{"compound": "AlB2-type calcium disilicide", "system": "pressure: 5 GPa", "lab value": "CaSi2 (layered Zintl phase, R-3m) at ambient pressure: highest zone-centre phonon = 415 cm⁻¹ (powder, Raman spectroscopy)", "method": "MACE-MPA-0 (machine-learned potential)", "remark": "without LO-TO splitting", "maximum zone-center phonon frequency (no LO-TO splitting) [cm^-1]": 420}
{"compound": "Sr2SiN2F2", "space_group": "P-3m1", "method": "r²SCAN", "electron effective mass m* [m_0]": 0.59}